DFT results

* ZnSb2O6 (C2/m, monoclinic), pressure: 20 GPa: LDA theoretical band gap 0.99 eV; vs experiment: ZnSb2O6 (P42/mnm) at ambient pressure: band gap = 3.35 eV (powder, UV-vis diffuse reflectance)
* Al3GaIn3N7 (R3m, rhombohedral): r2SCAN electron effective mass 0.17 m_e
* Pb4SSe2Te (C2/m, monoclinic), +0.75% biaxial strain parallel to (001): rev-vdW-DF2 theoretical band gap 0.44 eV
* PbNiH6 (R-3m, rhombohedral), +2.4% biaxial strain parallel to (10-10): TPSSh theoretical band gap 2.93 eV
* SnHf3S7Se (P3m1, trigonal): TASK electron effective mass 0.58 m_e
* BiFe2Sr2PN (Cm, monoclinic): HSE06 density of states within about 0.2 eV of the Fermi energy 0.152 states/eV per atom, near-E_F spin polarization 36.06 %, max. atomic spin moment m_s 2.920 μB
* In7PAs4Sb2 (R3m): BEEF-vdW enthalpy of formation -0.16 eV/atom
* PdS2 (Pnnm, orthorhombic), +3.6% biaxial strain parallel to (100): HSE06 theoretical band gap 0.00 eV; vs experiment: unstrained PdS2 (Pbca): band gap = 0.7 eV
* YLu2Au3 (P4/mmm): PBEsol enthalpy of formation -0.89 eV/atom
* Al7InP8 (P-3m1): r2SCAN reflectance R at λ = 589 nm 47.28 %, refractive index at a wavelength of 589 nm 5.065, k (589 nm) 1.283, refractive index at a wavelength of 193 nm 1.266, k (193 nm) 3.158
* Bi2Fe (I4/mcm, tetragonal), ↑↑↓↓: r2SCAN magnetic moment 0.00 μB/atom
* V3C (Pmmn, orthorhombic): AM05 (remark: doubtful: it includes the strain energy of another functional's geometry) energy per atom referenced to the Cmcm structure 46.82 meV per atom
* HfZnN2 (I41/amd, tetragonal): LDA electron effective mass 0.38 m_e
* Sn2IrLi (Cmcm, orthorhombic): PBEsol enthalpy of formation -0.35 eV/atom
* MgPd4O8 (R-3m): HSE03+SOC (remark: doubtful) theoretical smallest direct gap 1.041 eV
* Pd8Pt2Mn (C2/m, monoclinic), NSP calculation: PBEsol a 13.91 Å, unit-cell edge length b 3.838 Å, lattice parameter c 6.081 Å, theoretical density 13.72 g/cm^3, mean nearest-neighbor separation 2.669 Å